DFT results

r²SCAN gives GaAl2B2N5 [R3m] (on the lattice of InAl2B2N5) an electron effective mass of 0.41 m0. PBE+D3(BJ) predicts that Sn₄S₃Se₅ [Cm, no. 8] (with the lattice vectors of W₄S₃Se₅) has a density of states within about 0.4 eV of the Fermi energy of 0.420 states/eV per atom. EAM (force field) gives FeCoPtPd [Pmmm] an arithmetic mean of the Voigt and Reuss shear moduli of 59.82 GPa, a modulus of elasticity (Hill average) of 163.8 GPa, a ν_H of 0.369, an isotropic aggregate V_P of 4.656 km/s, a transverse acoustic velocity v_T in polycrystalline form of 2.118 km/s and a Debye temperature from elastic wave velocities of 302.6 K. PET-OMAD-S+D3(BJ) (machine-learned potential) predicts that Mg₂SnSiN₄ [I4̄, no. 82] (under uniaxial strain of +1.6% in the [001] direction, other dimensions fixed) has a strain energy of 1.732 meV atom⁻¹ and an applied uniaxial stress (σ > 0 for tension) of 2.894 GPa. PBEsol predicts that Cu₄InGa₃O₈ [P3̄m1, no. 164] has a theoretical minimum vertical band gap of 1.131 eV. r²SCAN gives AgInSn [Amm2, no. 38] a mean atomic volume of 23.1 Å3/atom. PBEsol gives FeSi [Fm3̄m, no. 225] (remark: not the ground state) a mean atomic volume of 12.5 Å3/atom. PBEsol gives epsilon-Cu₃Sn [Pmmn, no. 59] (-3% uniaxial strain parallel to [001]) a d_max from Sn to its first coordination shell of 2.761 angstrom and a mean transverse normal strain of 1.167 %. PBE gives HfZr [P3̄m1, no. 164] a density of states within about 0.2 eV of the Fermi energy of 0.898 states/eV per atom and a ⟨v_F⟩ of 3.281 10⁵ m/s. PBE gives TaNbAl₁₀ [P312, no. 149] ((0001) biaxial strain, ε = +2.25%) a cell length a of 5.123 angstrom, a unit-cell edge length c of 8.871 angstrom, a mass density of 4.477 g/cm3, a mean nearest-neighbour distance of 2.791 angstrom, a shortest center-to-vertex distance in the Al coordination polyhedron of 2.782 angstrom and a d_max from Al to its first coordination shell of 3.051 angstrom. PBEsol predicts that GeSi2O6 [C222] (+1.6% biaxial strain in the (010) plane, other dimensions held) (remark: doubtful) has a directionally averaged hole effective mass (harmonic mean) of 2.840 m0. PW91 predicts that WCrO₆ [P4cc, no. 103] (remark: doubtful: it includes the strain energy of another functional's geometry) has an enthalpy of formation of -1.84 eV/atom. SevenNet-0 (machine-learned potential) predicts that YFe₃GaBi [P6̄m2, no. 187] (-1.5% uniaxial strain parallel to [11̄00]) has a strain energy of 1.255 meV atom⁻¹ and an applied uniaxial stress (σ > 0 for tension) of -1.537 GPa. PBEsol gives Hg₃S₂Se [P31m, no. 157] (remark: doubtful) an enthalpy of formation of -0.18 eV/atom. HSE06 predicts that WS₃ [P4/ncc, no. 130] has a theoretical bandgap energy of 1.44 eV. PBE predicts that AlB₃N₂P₂ [R3m, no. 160] (under 6 GPa) has a theoretical bandgap energy of 0.84 eV. rev-vdW-DF2 gives Hf₂SSe₃ [P3m1, no. 156] ((0001) biaxial strain, ε = -1%) a strain energy of 2.315 meV atom⁻¹ and an average in-plane normal stress (+ tensile, − compressive) of -1.538 GPa. PBE+U predicts that Cs₂Li₂CrO₄ [P1̄, no. 2] has a total magnetic moment per atom of 0.22 μB/atom. HSE06@PBE predicts that trigonal Se [P3221] (-2% biaxial strain in the (0001) plane) has a theoretical bandgap energy of 0.79 eV. Experiment gives unstrained Se (gray, helical chains, P3121) a band gap of 1.84 eV. HSE06+D3(BJ) predicts that InGa₃Se₄ [P3m1, no. 156] (under uniaxial strain of +2.4% in the [112̄0] direction, other dimensions fixed) has a theoretical bandgap energy of 1.15 eV. LDA gives Zn₅S₂Se₂Te [I4̄m2, no. 119] (+2% uniaxial strain parallel to [001]) a strain energy of 1.451 meV atom⁻¹ and an applied uniaxial stress (σ > 0 for tension) of 1.107 GPa. PBEsol gives Ge [P6₃/mmc, no. 194] a mean atomic volume of 18.5 Å3/atom. Experimentally, Ge (Fd-3m) has a volume of 22.64 Å³/atom (298 K, diffraction). PBEsol predicts that Sc4AlN5 [I4/m] has a mean atomic volume of 10.6 Å3/atom. PBE predicts that TaMoO₄ [Cmmm, no. 65] has an enthalpy of formation of -2.16 eV/atom.